First-principles data

Crystal & Symmetry & System & Functional & Computed band gap [eV] & observed \\
\hline
antifluorite lithium telluride & - & - & HSEsol & 3.06 & - \\
Th3P4-type La$_{3}$Te$_{4}$ & - & - & hybrid DFT (HSE06) & 0.00 & - \\
Th3N4 & R-3m & - & hybrid DFT (HSE06) & 2.39 & band gap = 1.7 eV \\
orthorhombic EuZnGeS$_{4}$ & Fddd & - & DFT-PBEsol & 0.00 & EuZnGeS4 (orthorhombic, Fdd2): band gap = 2.26 eV (single crystal) \\
α-Sb$_{5}$O$_{7}$I & - & cell and ions relaxed in r2SCAN+rVV10 & G₀W₀@r2SCAN & 4.25 & optical gap = 3.3 eV (2MC, single crystal, 298 K, optical absorption edge) \\
monoclinic Rb$_{5}$Li$_{6}$B$_{11}$O$_{22}$ & C2 & based on the r2SCAN crystal structure & PBE0 & 6.85 & - \\
cubic BN (boron nitride) & F-43m & - & B3LYP & 6.54 & band gap = 6.4 eV (cubic) \\
monoclinic K$_{2}$EuGeSe$_{5}$ & P2$_{1}$/c & - & B3LYP & 2.00 & band gap = 1.84 eV (monoclinic) \\
rock-salt SrS & Fm-3m & on the r2SCAN+rVV10 structure & LC-ωPBE & 8.30 & band gap = 4.1 eV (298 K) \\
pyrite-type RhSe2 & Pa-3 & - & r2SCANh & 0.00 & RhSe2 (phase not stated): optical gap = 0.6 eV (300 K, direct) \\
1T-vanadium diselenide & - & - & DFT (LDA) & 0.00 & - \\
zinc-blende CdTe & F-43m & on the r2SCAN+rVV10 structure & PBEsol with ACBN0's U's & 1.70 & band gap = 1.45 eV (bulk) \\
orthorhombic Ba$_{3}$GeS$_{5}$ & Pnma & cell and ions relaxed in r2SCAN+rVV10 & HISS & 3.62 & band gap = 3.0 eV (orthorhombic, single crystal) \\
Ca5(BO3)3F & Cm & on the r2SCAN structure & LC-ωPBE & 11.60 & - \\
orthorhombic cesium cadmium telluride (Cs$_{2}$Cd$_{3}$Te$_{4}$) & Ibam & cell and ions relaxed in r2SCAN+rVV10 & r2SCANh & 2.70 & band gap = 2.45 eV (direct) \\
orthorhombic Sr$_{4}$V$_{2}$O$_{4}$(Se$_{2}$O$_{5}$)(SeO$_{3}$)$_{4}$ & Fdd2 & based on the r2SCAN crystal structure & PBEsol with its own U and V & 3.41 & band gap = 2.66 eV (powder, UV-vis diffuse reflectance) \\